## WC-type tantalum(IV) carbide in P6̄m2, (112̄0)-oriented surface, 10.6 Å film
GGA-PBE results
remark: doubtful: it includes the strain energy of another functional's geometry
γ_surf: 2.58 J/m^2
lab value: TaC (phase not stated): mean surface energy = 1.29 J/m² (1373 K)

## AlGaTi₂ in Cmmm
r²SCAN results
electronic density of states near the Fermi level (within about 0.4 eV): 0.731 states/eV per atom

## zincblende SiGe, antimony substituting for silicon, 1 in 16
r²SCAN results
cell length a: 5.573 Å
average distance from the dopant site to its 4 nearest neighbors: 2.629 Å
relative variation of the volume per atom: 1.625 %

## InSc₂Y₂N₅ in C2/m
DFT-LDA results
average volume per atom: 12.4 Å^3/atom

## SnO2 in P3221
MACE-MPA-0 (machine-learned potential) results
average volume per atom: 19.4 Å^3/atom
lab value: SnO2 (P42/mnm): volume = 11.91 Å³/atom (diffraction)

## Al₆AuPtLa₂ in Cm
MACE-MPA-0 (machine-learned potential) results
lowest zone-centre optic mode frequency (negative when imaginary): 52.20 cm-1

## indium mononitride in F4̄3m, (1 1 0)-oriented surface, 7.1 Å film
r2SCAN+D3(BJ) results
valence band maximum below the vacuum level: 5.44 eV

## AlGa₂InO₆ in R3, neutral vacant gallium site (site 2 of 2), 40-atom cell
GGA-PBE results
mean radial displacement of the defect's first coordination shell (positive outward): 0.243 Å
maximum host-atom displacement: 0.411 Å